As measured, Er2Mo2C3 (C2/m) has a volume of 14.35 Å³/atom (diffraction). We ran DFT-r2SCAN on Er2Mo2C3 (C2/m) and found that its mean atomic volume is 14.4 Å3/atom.
When trigonal GeSb<sub>4</sub>S<sub>7</sub> (P-3m1) is calculated with r2SCAN+rVV10, the mean atomic volume is 23.6 Å3/atom.